Calculated properties

Q: What does HSE06 fit to orders give for Ti₃Fe₉O₁₆ (P1, no. 1) (transition: Curie)?
A: The Curie temperature TC in the mean-field approximation (energy-mapping method, HSE06) is 475 K, the θCW (HSE06, fit to magnetic configurations) is -178 K, the HSE06 spin-wave bandwidth from exchange constants fitted to magnetic orderings is 104 meV and the spin-wave stiffness constant from a fit to HSE06 energies of magnetic configurations is 65 meV Å².

Q: What does r2SCAN+rVV10 give for vanadium(II) oxide (Pmmn, no. 59)?
A: The volume per atom is 9.6 Å³ per atom.
Experiment gives VO (Fm-3m) a volume of 8.57 Å³/atom (diffraction).

Q: What does PBEsol give for Ni₄CoAc (P-6m2, no. 187)?
A: The magnetic moment per atom is 0.45 Bohr magnetons per atom.

Task: estimate the r2SCAN result for a (100)-oriented surface of YCaH₄ (P4/mmm, no. 123).
Answer: workfunction 2.36 eV

Q: What does r2SCAN give for IrLi₂TeSe₅ (P-1, no. 2)?
A: The formation energy is -0.60 eV/atom.

Q: What does r2SCAN give for GaLaSr₂S₅ (P2₁/c, no. 14)?
A: The formation energy is -2.01 eV/atom.

Task: estimate the r2SCAN+DMFT at 600 K with a fixed double counting, paramagnetic result for Mn₂La₂Ge₂N (C2/m, no. 12).
Answer: Eg (DMFT, paramagnetic) 0.0 eV, largest single-axis instantaneous local moment from dynamical mean-field theory 3.39 μ_B and largest dynamically screened local magnetic moment along a single axis in the paramagnetic phase (DMFT) 3.09 μ_B

Q: What does r2SCAN give for diiridium trioxide (P2₁/c, no. 14)?
A: The volume per atom is 11.1 Å³ per atom.